Computed values

Bi$_{3}$SbTe$_{6}$, 2D form
functional: HSE06@PBE
VBM depth below vacuum: 5.51 eV

NiAs-type SnPt, $\mathrm{Ga_{Pt}}$, 1 in every 16 substituted
functional: PBE
electronic density of states near the Fermi level (within about 0.4 eV): 0.430 states/eV per atom

ZrTiTaN$_{3}$ (zirconium titanium tantalum nitride) (#156), vanadium-on-Ta substitution, 1 in every 4 substituted
functional: LDA
electronic density of states near the Fermi level (within about 0.4 eV): 0.414 states/eV per atom
total magnetic moment per cell: 0.002 Bohr magnetons
largest atomic spin magnetic moment: 0.001 Bohr magnetons

TaNbV$_{2}$O$_{10}$ (tantalum niobium vanadium oxide) (#6)
functional: PBEsol
orientationally averaged effective hole mass (harmonic average): 2.889 m_0

ZnCdSSe (#156), (11$\bar{2}$0)-oriented surface, 4.1 Å thick film
functional: r²SCAN
electron affinity: 3.45 eV

Be-Ga compound Be$_{3}$Ga (#187), neutral $\mathrm{V_{Ga}}$, beryllium-rich, 48 atoms/cell
functional: r²SCAN
remark: doubtful: it includes the strain energy of another functional's geometry
E$_{form}$: -0.68 eV

zinc-blende AlP (F-43m)
functional: LDA
G$_{VRH}$: 47.06 GPa
polycrystalline Young's modulus (Hill): 119.7 GPa
elastic stiffness coefficient c$_{11}$: 130.0 GPa
elastic stiffness coefficient c$_{12}$: 66.03 GPa
elastic stiffness coefficient c$_{44}$: 60.99 GPa
maximum phonon frequency at Γ (simulation cell): 446.4 cm^-1

Ga$_{8}$P$_{7}$Sb (#8)
functional: PBE+D3(BJ)
formation energy per atom: -0.32 eV/atom

CrBiS$_{2}$Br$_{2}$ (#25), 2D form, layer count 1
functional: rev-vdW-DF2
remark: doubtful
workfunction: 6.12 eV

δ-SnAu (#194), (11$\bar{2}$0)-oriented surface, 8.6 Å thick film
functional: PBE
workfunction: 4.38 eV

AlB2-type VB$_{2}$
functional: r²SCAN
electronic density of states near the Fermi level (within about 0.2 eV): 0.385 states/eV per atom
average band velocity magnitude at E$_{F}$: 5.013 10⁵ m/s

TaNbC2 (P-6m2), (11-20) surface, 3.7 Å film
functional: PBEsol
avg. NN distance r$_{NN}$: 2.084 Å
film thickness (nucleus to nucleus): 2.946 Å
minimum distance between any two atoms: 1.999 Å

demicheleite-(Cl) (BiSCl), neutral $\mathrm{S_{Cl}}$, cell size N$_{atoms}$ = 24
functional: HSE06@PBE
calculated maximum gap around the Fermi energy: 1.300 eV
calculated energy gap between occupied and unoccupied states: 0.867 eV
total magnetic moment per cell: 1 Bohr magnetons
largest atomic spin magnetic moment: 0.361 Bohr magnetons
measured: undoped BiSCl (Pnma): band gap 1.9 eV (powder)

Si2CGe (R3m), P substituting for C, 1 in 7
functional: PBEsol
electronic density of states near the Fermi level (within about 0.4 eV): 0.226 states/eV per atom

Sr-Sn compound SrSn$_{4}$ (#63)
functional: LDA
calculated band gap: 0.00 eV
measured: band gap 0 eV (a metal, no gap)

CuPt-ordered GaInSb$_{2}$ (#160)
functional: LDA
remark: doubtful
electronic density of states near the Fermi level (within about 0.2 eV): 0.022 states/eV per atom

YAlO3 (P3m1)
functional: r²SCAN
electron band mass: 0.41 m_0

In$_{2}$Ga$_{3}$As$_{5}$ (indium gallium arsenide) (#5)
functional: PBEsol
minimum distance between any two atoms: 2.463 Å

Rh-Co-Ni-Al compound RhCoNiAl$_{3}$ (#71), neutral $\mathrm{Rh_{Co}}$ (site 2 of 2), cell size N$_{atoms}$ = 24
functional: PBEsol
avg. 1NN radial relaxation around the defect (+ outward, − inward): 0.054 Å
greatest distance moved by any host atom: 0.058 Å

MoNbSe4 (P-6m2)
functional: rev-vdW-DF2
a: 3.376 Å
lattice constant c: 12.88 Å

CdAl2S4 (I41/amd), Si substituting for Al, 1 in 8
functional: PBEsol
a: 7.254 Å
lattice constant c: 10.24 Å
average of the 6 shortest interatomic distances from the doping site: 2.431 Å
volume change per atom: -0.028 %

MgZnO$_{2}$ (magnesium zinc oxide) (#160), neutral $\mathrm{Zn_{Mg}}$, +3% biaxial strain in the (0001) plane (cubic {111}), 28-atom supercell, referenced to the pure elements
functional: SevenNet-l3i5 (machine-learned potential)
E$_{form}$: 2.34 eV

α-Zr (#194)
functional: PET-OMat-S (machine-learned potential)
mean atomic volume: 23.4 A^3/atom
measured: volume 23.28 Å³/atom (diffraction)

AgCuGa$_{2}$O$_{4}$ (silver copper gallium oxide) (#187), (11$\bar{2}$0)-oriented surface, 4.5 Å thick film
functional: SevenNet-0+D3(BJ) (machine-learned potential)
γ$_{surf}$: 1.21 J/m2